{"compound": "Rb2V2Br5Cl", "space_group": "Amm2", "method": "r2SCAN+rVV10", "remark": "not the ground state", "magnetization M [μ_B/atom]": 0.60}
{"compound": "Ca2Mn3AgGe4", "space_group": "C222", "method": "DFT-PBEsol", "remark": "doubtful", "magnetization M [μ_B/atom]": 0.41}
{"compound": "Cr2MoCo", "space_group": "Fm-3m", "method": "SCAN+rVV10", "remark": "doubtful", "magnetization M [μ_B/atom]": 0.84}
{"compound": "TiCd2", "space_group": "P6/mmm", "method": "optB86b-vdW+SOC", "magnetization M [μ_B/atom]": 0.00}
{"compound": "L10 CoPt", "space_group": "P4/mmm", "system": "-2% uniaxial strain along [001]", "measured": "unstrained CoPt (P4/mmm): net moment 1.2 μB/atom", "method": "revTPSS", "magnetization M [μ_B/atom]": 1.14}
{"compound": "Mn2CdZnO4", "space_group": "I-42m", "system": "at the lattice parameters of Mg2CdZnO4", "method": "DFT (LDA)", "magnetization M [μ_B/atom]": 1.23}
{"compound": "CoZrF6", "space_group": "R-3", "system": "at 3 GPa", "method": "PBEsol+SOC", "magnetization M [μ_B/atom]": 0.37}
{"compound": "FeCo", "space_group": "Amm2", "measured": "FeCo (phase not stated): saturation moment per atom 2.4 μB (293 K)", "method": "DFT-HSE06", "remark": "doubtful: it relaxed to a cell whose proportions differ from the given one's by over 8%", "magnetization M [μ_B/atom]": 2.54}
{"compound": "FePd", "space_group": "Fddd", "measured": "FePd (alloy, Fm-3m): saturation moment per atom 1.685 μB (magnetic induction)", "method": "DFT (LDA)", "magnetization M [μ_B/atom]": 1.60}
{"compound": "YbNi4Zn", "space_group": "F-43m", "system": "at the lattice parameters of YbNi4Au", "method": "DFT-HSE06", "remark": "doubtful", "magnetization M [μ_B/atom]": 0.29}
{"compound": "Mo2Co3Ni", "space_group": "P-6m2", "method": "DFT-HSE06", "magnetization M [μ_B/atom]": 1.09}
{"compound": "FePdCu2", "space_group": "P4mm", "system": "-1% strain applied along the [100] axis", "method": "WC", "magnetization M [μ_B/atom]": 0.76}
{"compound": "antiperovskite tetramanganese nitride", "system": "at 6 GPa", "measured": "Mn4N (Pm-3m) at ambient pressure: saturation moment per atom 0.2 μB (0 K)", "method": "DFT-HSE06", "magnetization M [μ_B/atom]": 3.06}
{"compound": "CdI2-type vanadium(II) iodide", "system": "+1.5% strain applied along the [1-100] axis", "method": "HSE06+D3", "magnetization M [μ_B/atom]": 1.00}
{"compound": "Mo3PtSe8", "space_group": "R-3", "method": "v2-sregTM", "magnetization M [μ_B/atom]": 0.35}
{"compound": "Mn2FeSn", "space_group": "F-43m", "measured": "Mn2FeSn (alloy, P63/mmc): saturation moment per atom 1.045 μB (5 K, neutron powder diffraction)", "method": "DFT-r2SCAN", "magnetization M [μ_B/atom]": 2.34}
{"compound": "Pb2MnTeO6", "space_group": "Fm-3m", "method": "DFT-PBEsol", "remark": "not the ground state", "magnetization M [μ_B/atom]": 0.50}
{"compound": "Na3MnH6", "space_group": "R-3", "system": "-3.6% biaxial strain in the (11-20) plane", "method": "DFT-HSE06", "magnetization M [μ_B/atom]": 0.20}
{"compound": "HfRePtSe6", "space_group": "P3m1", "method": "DFT-r2SCAN", "magnetization M [μ_B/atom]": 0.29}
{"compound": "VPtS3Te", "space_group": "P3m1", "system": "at the lattice parameters of SnPtS3Te", "method": "DFT (LDA)", "magnetization M [μ_B/atom]": 0.20}
{"compound": "Hf2ZrTa3Mn6", "space_group": "Cmmm", "method": "DFT-PBEsol", "remark": "doubtful: it relaxed to a cell whose proportions differ from the given one's by over 8%", "magnetization M [μ_B/atom]": 0.09}
{"compound": "D019 Ni3In", "method": "DFT-PBEsol", "magnetization M [μ_B/atom]": 0.12}
{"compound": "Mn4Al3Si", "space_group": "P4/mmm", "system": "+1.5% biaxial strain in the (001) plane", "method": "SCAN+rVV10", "magnetization M [μ_B/atom]": 1.06}
{"compound": "titanium monoarsenide", "space_group": "P-6m2", "method": "LAK", "magnetization M [μ_B/atom]": 0.46}
{"compound": "FePt2Zn", "space_group": "P4/mmm", "method": "LDA (VWN)", "magnetization M [μ_B/atom]": 0.85}
{"compound": "Zr2Co2Ag", "space_group": "Immm", "system": "+1.5% biaxial (001) strain at constant perpendicular cell length", "method": "DFT-PBEsol", "magnetization M [μ_B/atom]": 0.10}
{"compound": "NbNiCo4", "space_group": "F-43m", "method": "DFT-PBEsol", "magnetization M [μ_B/atom]": 0.62}
{"compound": "CuAl2-type iron digermanide", "system": "-1.6% strain applied along the [001] axis", "method": "DFT-r2SCAN", "magnetization M [μ_B/atom]": 0.55}
{"compound": "Ba2LaRuO6", "space_group": "R-3", "system": "-2% strain applied along the [11-20] axis", "method": "optB88-vdW", "remark": "not the ground state", "magnetization M [μ_B/atom]": 0.30}
{"compound": "orthorhombic copper metagermanate", "space_group": "Pmma", "method": "optB86b-vdW+U", "remark": "not the ground state", "magnetization M [μ_B/atom]": 0.20}
{"compound": "TiIrCoAl", "space_group": "F-43m", "method": "SCAN", "magnetization M [μ_B/atom]": 0.25}
{"compound": "SrIrFeB2", "space_group": "I-4m2", "method": "DFT-r2SCAN", "magnetization M [μ_B/atom]": 0.22}